Calculated properties

Mg3Br4Cl2, 2D form by r2SCAN+D3(BJ) (remark: doubtful: it includes the strain energy of another functional's geometry) → ΔE_mix vs. isostructural 2D MgCl2 and 2D MgBr2 2.327 meV per atom
monoclinic Cd5HgS3TeSe2 (space group Pm, monoclinic) by DFT-PBE → average volume per atom 29.0 Å3/atom
Cu4Zn (space group I4/m), (110) surface, 4.1 Å film by rSCAN → DOS within ~0.2 eV of EF 0.307 states/eV per atom
rhombohedral ordered W0.5Mo0.5B2(11-20) slab (space group R3m, rhombohedral), film thickness 6.0 Å by DFT-PBEsol → WF 4.92 eV
orthorhombic cuprous aluminate (space group Pna21, orthorhombic) by rigid-ion Morse (force field) (remark: doubtful: it relaxed to a cell whose proportions differ from the given one's by over 8%) → average volume per atom 9.2 Å3/atom [measured: CuAlO2 (R-3m): volume = 10.04 Å³/atom (diffraction)]
BeTa3Ga (space group Cmmm) by DFT-PBEsol → DOS within ~0.4 eV of EF 0.517 states/eV per atom
orthorhombic ScIn2N3 (space group Immm, orthorhombic) by DFT-PBEsol → average volume per atom 12.2 Å3/atom
trigonal MgZn2O3 (space group P-3m1, trigonal), Al_Mg, +3% biaxial strain in the (0001) plane (cubic {111}), 1 in 4 substituted by DFT-PBEsol → unit-cell parameter a 3.102 Å, lattice constant c 7.251 Å, mean dopant–neighbour distance over the 6 closest atoms 1.990 Å, atomic volume change ΔΩ/Ω0 1.061 %
L10 IrV (space group P4/mmm), (110) surface, 7.7 Å film by DFT-PBE → DOS within ~0.2 eV of EF 1.326 states/eV per atom
ordered TiSnS2Te0.5Se1.5, 2D form by PW91 (remark: doubtful) → WF 5.87 eV
cubic sodium telluride (space group Fm-3m, cubic) by PBE0@PBE → calculated direct gap Eg,dir 3.698 eV
AlB2-type zirconium diboride by DFT (LDA) → calculated VBM–CBM gap 0.00 eV
tetragonal ordered CdS0.5Se0.5 (space group P-4m2, tetragonal), As_Se, sublattice concentration 1/8 by DFT-PBE → unit-cell parameter a 4.250 Å, lattice constant c 6.117 Å, mean dopant–neighbour distance over the 4 closest atoms 2.606 Å, atomic volume change ΔΩ/Ω0 -0.122 %
rhombohedral AlInS3 (space group R3c, rhombohedral) by r2SCAN+rVV10 → E_form -1.04 eV per atom
w-boron nitride (space group P63mc, hexagonal) by DFT-PBEsol → average volume per atom 5.9 Å3/atom [measured: BN (F-43m): volume = 5.91 Å³/atom (diffraction)]
orthorhombic KMnO2 (space group Pnma, orthorhombic), neutral Vac_O (5-fold site), 32-atom host supercell by DFT-PBEsol → net spin magnetisation per cell 0.000 Bohr magnetons, max. atomic spin moment ms 2.908 Bohr magnetons
monoclinic ZrSSe (space group C2/m, monoclinic) by GLLB-SC → mh* (harmonic average over directions) 0.768 m_0
rhombohedral ScZnAlO4 (space group R3m, rhombohedral), Si_Al, sublattice concentration 1/4 by SevenNet-0 (machine-learned potential) → substitution energy 2.47 eV
cubic GeTe (space group Fm-3m), (100) surface, 12.0 Å film by DFT-r2SCAN (remark: doubtful: it includes the strain energy of another functional's geometry) → surface energy γ 0.13 J/m^2
monoclinic HfSnO4(010) slab (space group P21/c, monoclinic), film thickness 9.6 Å by DFT-PBE (remark: doubtful: it includes the strain energy of another functional's geometry) → surface energy γ 1.20 J/m^2
monoclinic ordered Sc0.5Al0.25In0.25N (space group Cm, monoclinic) by DFT (LDA) (remark: doubtful: it includes the strain energy of another functional's geometry) → ScInN2–ScAlN2 mixing energy (C2/m endmembers as reference) 26.32 meV per atom
PtAu (space group P-6m2) by r2SCAN+rVV10 → calculated VBM–CBM gap 0.00 eV [measured: Au0.5Pt0.5 (alloy): band gap = 0 eV (metallic, no gap)]
orthorhombic titanium dioxide(010) slab (space group Pnma, orthorhombic), film thickness 7.5 Å by Buckingham (force field) → surface energy γ 0.89 J/m^2 [measured: TiO2 (rutile, P42/mnm): mean surface energy = 2.2 J/m² (surface enthalpy)]
trigonal ZrTaN2(10-10) slab (space group P-3m1, trigonal), film thickness 7.8 Å by DFT-PBEsol → DOS within ~0.2 eV of EF 0.510 states/eV per atom
monoclinic Li4Nb3Mn3Te2O16 (space group Cm, monoclinic) by DFT-r2SCAN (remark: not the ground state) → max. atomic spin moment ms 4.103 Bohr magnetons
4H-silicon carbide, P_Si (site 2 of 2), sublattice concentration 1/16 by SCAN (remark: doubtful: it includes the strain energy of another functional's geometry) → substitution energy 2.25 eV
Hf3CN2 (space group P-3m1), Pb substituting for Hf (site 2 of 3), 5.56% Pb by DFT-PBEsol → DOS within ~0.4 eV of EF 0.252 states/eV per atom
tetragonal ThAgPO(100) slab (space group P4/nmm, tetragonal), film thickness 7.9 Å by DFT-PBEsol → WF 3.28 eV
trigonal Mg3ZnCd2S3Se3 (space group P31m, trigonal) by r2SCAN+D3(BJ)-ATM → Hill-averaged shear modulus GH 19.13 GPa, E_VRH 51.76 GPa, Γ-point frequency of the computational cell's topmost phonon branch 331.7 cm⁻¹, MgZnSSe–MgCdSSe mixing energy (P3m1 endmembers as reference) -4.500 meV per atom, Poisson's ratio (Voigt–Reuss–Hill average) 0.353, isotropic aggregate VP 4.618 km/s
Sr2RuNbO6 (space group I4/m), (100) surface, 5.6 Å film by DFT-PBEsol → calculated VBM–CBM gap 0.00 eV
orthorhombic PtNiSi2 (space group Pmn21, orthorhombic) by DFT (LDA) (remark: doubtful: it includes the strain energy of another functional's geometry) → E_form -0.60 eV per atom
rhombohedral MgSnBi2(11-20) slab (space group R3m, rhombohedral), film thickness 9.7 Å by revPBE → ionization energy 4.18 eV